{"compound": "lithium magnesium cobalt nitride Li2MgCoN2", "space_group": "R3m", "method": "PET-OMat-S (machine-learned potential)", "remark": "not the ground state; without LO-TO splitting", "maximum zone-center phonon frequency (no LO-TO splitting) [1/cm]": 572}
{"compound": "TaV3Pd4 intermetallic", "space_group": "Pmm2", "method": "PET-OMat-S (machine-learned potential)", "remark": "without LO-TO splitting", "maximum zone-center phonon frequency (no LO-TO splitting) [1/cm]": 276}
{"compound": "calcium tin antimonide CaSnSb2", "space_group": "I-42d", "method": "DFT (PBEsol)", "remark": "without LO-TO splitting", "maximum zone-center phonon frequency (no LO-TO splitting) [1/cm]": 196}
{"compound": "rock-salt barium monosulfide", "space_group": "Fm-3m", "system": "biaxial ε_∥ = +2.4%, (111) plane", "experimental value": "unstrained BaS (Fm-3m): highest zone-centre phonon = 150 cm⁻¹ (infrared reflection TO mode)", "method": "DFT (PBEsol)", "remark": "without LO-TO splitting", "maximum zone-center phonon frequency (no LO-TO splitting) [1/cm]": 139}
{"compound": "ordered AlP0.625As0.375", "space_group": "Pm", "method": "MACE-MPA-0 (machine-learned potential)", "remark": "without LO-TO splitting", "maximum zone-center phonon frequency (no LO-TO splitting) [1/cm]": 440}
{"compound": "cesium lithium chromium hydride Cs2LiCrH6", "space_group": "P-3m1", "method": "DFT (PBEsol)", "remark": "without LO-TO splitting", "maximum zone-center phonon frequency (no LO-TO splitting) [1/cm]": 1494}
{"compound": "titanium niobium aluminum carbide TiNb2AlC2", "space_group": "P63/mmc", "method": "DFT (PBEsol)", "remark": "without LO-TO splitting", "maximum zone-center phonon frequency (no LO-TO splitting) [1/cm]": 670}
{"compound": "calcium cadmium oxide Ca2CdO3", "space_group": "Immm", "method": "MACE-MPA-0 (machine-learned potential)", "remark": "without LO-TO splitting", "maximum zone-center phonon frequency (no LO-TO splitting) [1/cm]": 394}